orthorhombic La2ZrO5 (No. 62), (1 0 1) surface / the study of adsorption in HSE06+D4 (starting from r2SCAN's structures) / E_ads(F) from HSE06+D4 0.73 eV
rhombohedral MgIn2N2 (No. 166) / hybrid DFT (HSE06) / calculated band gap 1.10 eV
orthorhombic FeRh6Ga5 (No. 65) / DFT (r2SCAN) / heat of formation -0.67 eV per atom
α-CaGe2, (10-12) surface / DFT (r2SCAN) / surface energy 0.87 J m-2
orthorhombic La5Ir2Hg2 (No. 64) / DFT (r2SCAN) / average volume per atom 28.9 Å^3/atom
tetragonal KInTe2 (No. 140) / DFT (r2SCAN) / ion-clamped dielectric constant (r²SCAN) 6.87
orthorhombic HoGaO3 (No. 62) / DFT-PBEsol / mass per unit volume 8.69 g/cm³ / formation energy with respect to competing phases 22 meV per atom
tetragonal Ba2CrWO6 (No. 139) / r2SCAN+U / magnetic moment per atom 0.00 μB/atom
monoclinic Ca5ZnO6 (No. 5) / r2SCAN+rVV10 / mass per unit volume 3.84 g/cm³ / formation energy with respect to competing phases 51 meV per atom / atomisation energy per atom 5.45 eV per atom
monoclinic NaAg7Cd16Ga8S32 (No. 8) / r2SCANh / calculated band gap 2.30 eV
spiroffite (Mn2Te3O8) / r2SCANh / calculated direct gap Eg^dir 3.39 eV / mass per unit volume 5.05 g/cm³ / formation energy with respect to competing phases -12 meV per atom
ThGe2 (Cmmm) / DFT (r2SCAN) / heat of formation -0.68 eV per atom
orthorhombic LaGaO3 (Pnma) / GW (G₀W₀@r2SCAN) / calculated band gap 5.80 eV [lab value: band gap 4.4 eV]
Rb2US4 (I4/mmm) / hybrid DFT (HSE06) / calculated direct gap Eg^dir 1.38 eV
trigonal TiMnAs2 (No. 164) / DFT (r2SCAN) / magnetic moment per atom 1.05 μB/atom
alpha-Zr (No. 194), (0001) surface / the study of adsorption in HSE06+D4 (starting from r2SCAN's structures) / CO adsorption energy (HSE06+D4) -3.824 eV